DFT results

MoNb3Hf2C4 in P3m1, #156 | PET-OMat-S (machine-learned potential) | volume: 13.9 Å³ per atom
AlNbTi2 in P4/mmm, #123 | mBEEF | volume: 16.6 Å³ per atom
SnTeS4 in P1, #1 | HSE06+D3 | volume: 24.9 Å³ per atom
YAgRb2F6 in Fm-3m, #225 | PET-MAD-S 1.6 (machine-learned potential) | volume: 18.9 Å³ per atom
Zn2Ni4TiGe in P4/mmm, #123, P4/mmm order with 100% unlike pairs | r²SCAN | volume: 12.1 Å³ per atom
SnSrO3 in P6_3mc, #186, at 15 GPa | SevenNet-0 (machine-learned potential) | volume: 13.6 Å³ per atom [experiment: SnSrO3 (Pnma) at ambient pressure: volume 13.13 Å³/atom (diffraction)]
bcc Sb, at 2 GPa | GGA-PBEsol | volume: 25.2 Å³ per atom [experiment: Sb (R-3m) at ambient pressure: volume 30.14 Å³/atom (diffraction)]
W2ZnMgO8 in P2, #3 | rSCAN | volume: 10.9 Å³ per atom
Cu2USi2 in P4/nmm, #129 | MACE-MPA-0 (machine-learned potential) | volume: 15.8 Å³ per atom [experiment: Cu2USi2 (I4/mmm): volume 15.75 Å³/atom (diffraction)]
tetragonal WBaO4, -2% biaxial strain in the (100) plane | r²SCAN | volume: 16.6 Å³ per atom
CdZnS2 in P3m1, -1% biaxial strain in the (0001) plane | Stillinger-Weber (force field) | volume: 21.9 Å³ per atom
Al5InP3Sb3 in P3m1, #156 | r²SCAN | volume: 25.6 Å³ per atom
Sc2BC2 in I4/mmm, #139, -0.75% biaxial strain in the (001) plane | MACE-MPA-0 (machine-learned potential) | volume: 11.5 Å³ per atom
Ga2NbZr3C2 in P-6m2, #187 | GGA-PBEsol | volume: 15.9 Å³ per atom
CdRbCl2Br in P4/mmm, #123, +1% uniaxial strain along [001] | r2SCAN+D3(BJ) | volume: 29.5 Å³ per atom
C14H10Br2 in P2_1/c, #14, at 1.5 GPa | rVV10 | volume: 10.2 Å³ per atom [experiment: C14H10Br2 (P21/c) at ambient pressure: volume 11.83 Å³/atom (293 K, diffraction)]
CrCsSb2S7 in C2, #5 | r²SCAN | volume: 30.5 Å³ per atom
Lu2Ba2O5 in Ima2, #46 | GGA-PBEsol | volume: 17.5 Å³ per atom
PbUSr2O6 in Fm-3m, #225 | r²SCAN | volume: 17.4 Å³ per atom
V4NO in I4_1md, #109 | PET-OMat-S (machine-learned potential) | volume: 12.1 Å³ per atom
Sc2OS2 in P4/nmm, #129, +3.6% biaxial strain in the (001) plane | GGA-PBEsol | volume: 17.6 Å³ per atom
Xe in P6_3/mmc, #194 | r2SCAN+D3(BJ) | volume: 61.3 Å³ per atom
C14H12N2O4 in P-1, #2 | rVV10 | volume: 9.2 Å³ per atom [experiment: volume 9.58 Å³/atom (150 K, diffraction)]
Mo8Cu in I4/mmm, #139 | SG4 | volume: 15.0 Å³ per atom